Computed values

We ran DFT (PBE) on LaPt3 (Pm-3m) and found that its formation enthalpy is -0.82 eV per atom. We ran DFT (PBE) on Ca3Au (Pnma) and found that its ρ$_{calc}$ is 3.98 g/cm³, its E$_{hull}$ (compound itself excluded from the hull) is -1 meV atom⁻¹, its cohesion energy is 2.68 eV per atom and its electronic DOS g(E$_F$) is 0.94 per eV per atom. When rhombohedral ClOY is calculated with r2SCAN meta-GGA, the volume is 19.9 A^3/atom. Measurements on ClOY (P4/nmm) find a volume of 16.75 Å³/atom (diffraction). We ran our DFT code (PBEsol) on HfO2: monoclinic HfO2 with 1 Ti added, and 1 Hf and 1 O removed, structure aee370 and found that its energy relative to the initial configuration is -0.41 eV. When vacancy on a threefold site of ZrO$_2$ at a relative chemical potential Δμ(O) of −4 eV is calculated with VASP (PBEsol, Makov-Payne) (remark: Fermi level 2 eV below the conduction edge), the energy of formation is -0.369 eV. When C$_3$Mo$_2$Tm$_2$ (C2/m) is calculated with r2SCAN meta-GGA (remark: 4f levels left out), the theoretical E$_g$ is 0.00 eV. We ran r2SCAN meta-GGA on GdLa$_2$O$_6$Y (Pm) and found that its site magnetic moment (max.) is 6.84 μ_B, its μ$_{0M}$ is 0.00 T and its energy of the lowest non-ferromagnetic order relative to the ferromagnetic state is -0.9 meV per magnetic atom. We ran PET-MAD, on structures that it relaxed and DFT didn't on the (100) surface of Mn3InC (Pm-3m) (remark: on the Mn2C side of (100), nearest to Mn) and found that its dissociation barrier of adsorbed H$_2$ (MLIP, on MLIP-relaxed structures) is 0.05 eV, its transition-state energy for H$_2$ dissociation (MLIP energies and geometries) is -0.56 eV and its dissociative adsorption energy of H$_2$ with fragments on neighboring sites, relaxed and evaluated with a machine-learned potential is -1.35 eV. When NaO$_2$Sc (P6$_3$/mmc) is calculated with r2SCAN meta-GGA, the net magnetic moment μ is 0.00 Bohr magnetons per atom. When GaSe$_{14}$Sm$_6$Tl$_7$ (R-3) is calculated with r2SCAN+rVV10 (remark: 4f levels left out), the theoretical E$_g$ is 0.51 eV. When Al$_2$S$_2$Te (I4$_1$md) is calculated with r2SCAN+rVV10, the volume is 25.2 A^3/atom. We ran r2SCAN meta-GGA on Al$_4$TbTh (P6/mmm) and found that its volume is 22.2 A^3/atom. We ran r2SCAN+rVV10 on Hf$_3$NaPd$_5$ (I4mm) and found that its net magnetic moment μ is 0.00 Bohr magnetons per atom. We ran HSE06 hybrid DFT on Na$_3$O$_8$ScV$_2$ (C2/m) and found that its theoretical E$_g$ is 4.80 eV. When a (111)-oriented InPPt$_5$ surface (P4/mmm) is calculated with r2SCAN meta-GGA, the surface energy per unit area is 1.49 J/m². We ran r2SCAN meta-GGA on BiCuS$_2$ (P3m1) and found that its ρ$_{calc}$ is 6.48 g/cm³ and its cohesion energy is 3.36 eV per atom. Measurements on BiCuS2 (emplectite, Pnma) find a density of 6.38 g/cm³ (298 K). When Au$_3$CsS$_2$ (P-3m1) is calculated with r2SCAN+rVV10, the ρ$_{calc}$ is 7.84 g/cm³, the E$_{hull}$ (compound itself excluded from the hull) is -30 meV atom⁻¹ and the cohesion energy is 3.58 eV per atom. When BCl$_3$ (P6$_3$/m) is calculated with r2SCAN meta-GGA, the volume is 27.8 A^3/atom. When it is measured, the volume is 26.21 Å³/atom (diffraction). When Ba2Mg2Bi2O (I4/mmm) is calculated with r2SCAN+rVV10, the net magnetic moment μ is 0.00 Bohr magnetons per atom. When Pd on Pd(100), at 350 K and 0.05 ML/s is calculated with PBE barriers and bonds in kinetic Monte Carlo, the log10 of the island density in cm⁻² is 13.03 and the relative exposed seed area (1 ML deposited) is 14.7 %. We ran r2SCAN meta-GGA on Al$_2$HNb$_2$Si$_2$ (P1) and found that its ρ$_{calc}$ is 5.17 g/cm³, its cohesion energy is 4.84 eV per atom and its electronic DOS g(E$_F$) is 0.256 per eV per atom. We ran r2SCAN+rVV10 on CaIrTh (Cmcm) and found that its net magnetic moment μ is 0.00 Bohr magnetons per atom. When a (110)-oriented In$_2$MgO$_{10}$Te$_2$ surface (P4$_2$/mnm) is calculated with HSE06, with the vacuum from r2SCAN+rVV10, the ionization energy (HSE06) is 9.48 eV and the E$_{vac}$ − E$_{CBM}$ (HSE06, most stable face) is 6.53 eV. When I$_4$MgSn (C2/m) is calculated with r2SCAN+rVV10, the volume is 37.7 A^3/atom. When vacancy-ordered double perovskite Br$_6$Cs$_2$Zr is calculated with HSE06 hybrid DFT, the theoretical direct gap E$_g$^dir is 3.86 eV. Measurements on Br6Cs2Zr (Fm-3m) find an optical gap of 3.76 eV (nanostructure, UV-visible absorption onset). When InP: InP with 1 P, 1 Si, 1 Zn and 1 H added, and 2 In removed, structure cbc7d1 is calculated with our DFT code (PBEsol), the energy relative to the initial configuration is -2.82 eV. We ran DFT (PBE) on B2 AlCo (Pm-3m) and found that its formation enthalpy is -0.59 eV per atom. Experiment gives AlCo (Pm-3m) a formation enthalpy of -26.4 kcal/mol (298 K). We ran r2SCAN+rVV10 on 3R-MoSe$_2$ (R3m) and found that its ρ$_{calc}$ is 6.79 g/cm³, its E$_{hull}$ (compound itself excluded from the hull) is -239 meV atom⁻¹ and its cohesion energy is 4.53 eV per atom. When MoSe2 (P63/mmc) is measured, the density is 6.9 g/cm³ and the cohesive energy is 4.55 eV per atom (heats of formation). We ran vdW-DF-cx on a (001)-oriented α-ClNZr surface and found that its surface energy per unit area is 0.11 J/m². We ran HSE06 hybrid DFT on BiF$_8$Tl (P2$_1$) and found that its theoretical direct gap E$_g$^dir is 3.32 eV. We ran our DFT code (r2SCAN) on sodium-doped SnSe with a dopant concentration of 10^19.9 cm⁻³, grown at 520 °C and anion share 1 and found that its log10 of the free hole concentration p in cm⁻³ is 20.14, its acceptor energy level is 0.00104 eV and its supersaturation Δμ is -0.161 eV. When Tm6Cu16Al7 (Fm-3m) is calculated with r2SCAN meta-GGA, the formation enthalpy is -0.42 eV per atom.